Computed values

Within LDA, the (10-10) facet of YPt2Al (space group No. 194) (3.7-Å-thick slab) (remark: doubtful: it includes the strain energy of another functional's geometry) is found to have a surface energy of 2.28 J/m2. Within r2SCAN, K2Sn4Se5S3 (space group No. 1) is found to have a hole mass (harmonic mean over directions) of 2.450 m_e and an energy of mixing from KSn2Se4 and KSn2S4 in the Cm structure of 2.462 meV/atom. Within r2SCAN+SOC, the (100) facet of MgLaCu2Al (space group No. 119) (6.2-Å-thick slab) is found to have a work function of 3.46 eV. Within PBEsol+DMFT, O-site C (C_O) in scheelite-type LuVO4 (space group No. 88) (1/16 substitution) is found to have a largest lasting moment of a d shell in the paramagnet of 0.178 μB and a largest instantaneous moment of a d shell of 1.514 μB. Within HSE06, Pd-site Li (LiPd) in Ti2Pd2Ni2InAl (space group No. 115) (1/8 substitution) (remark: doubtful: it includes the strain energy of another functional's geometry) is found to have a substitution energy of 1.30 eV. Within mBJ, vanadium-site Pt (Pt_V) in scheelite-type YVO4 (1/4 substitution) is found to have a net spin moment of the cell of 1 μB and a largest spin moment on one atom of 0.422 μB. Within LDA, a free-standing 2D crystal of γ-InSe (1L) is found to have a calculated band gap of 1.37 eV. In the lab, InSe (R3m) shows a band gap of 1.39 eV (nanostructure, 7 layers, 300 K, Photoluminescence). Mo substituting for Al (12-fold site) in Fe5Al8 (space group I-43m) (1 in 16) was studied in HSE06 (remark: doubtful: it includes the strain energy of another functional's geometry), where its substitution energy equals 0.75 eV.